HISS+SOC gives Al4P3Sb (No. 25) a calculated band gap of 1.32 eV.
HSE06 gives Ca2SnO4 (No. 74) a calculated band gap of 3.74 eV. Measurements on Ca2SnO4 (Pbam) find a band gap of 5.05 eV.
HLE16 predicts that CaIn2SnO6 (No. 146) (at 3 gigapascals) has a calculated band gap of 2.89 eV.
GGA-PBEsol gives YPtAuAg (No. 22) a calculated band gap of 0.00 eV.
mBEEF predicts that Sr2TeBr2 (No. 166) (+2.25% axial strain along [0001] at fixed cross-section) has a calculated band gap of 3.57 eV.
rMGGAC gives LiBrF2 (No. 194) a calculated band gap of 1.73 eV.
DD-PBE0 predicts that Hf2ZrS3Se3 (No. 156) (at 2 gigapascals) has a calculated band gap of 0.70 eV.
LDA gives Cu3Sn (No. 194) ((0001) plane strained biaxially by +2%) a calculated band gap of 0.00 eV. When unstrained Cu3Sn (Cmcm) is measured, the band gap is 0 eV (metallic, no gap).
LAK predicts that In2Ga3As4P (No. 119) has a calculated band gap of 1.10 eV.
r²SCAN predicts that CaRu2SiGe (No. 107) (at the lattice parameters of CaCo2SiGe) has a calculated band gap of 0.00 eV.
LDA predicts that alpha-cristobalite SiO2 (No. 92) has a calculated band gap of 5.85 eV. In experiments on SiO2 (phase not stated), the band gap is 9.0 eV (indirect).
MS0 gives NbCoMo4 (No. 35) (+2.4% biaxial (001) strain at constant perpendicular cell length) a calculated band gap of 0.00 eV.
SCAN0 predicts that AgAl2Te3I (Cm) has a calculated band gap of 2.91 eV.
GGA-PBEsol gives SnGeSi (No. 44) a calculated band gap of 0.00 eV.
HSE12s predicts that Ti3C (No. 63) has a calculated band gap of 0.00 eV.
GFN1-xTB (tight binding) gives B2NP (R3m) (+0.75% biaxial strain in the (0001) plane) a calculated band gap of 0.90 eV.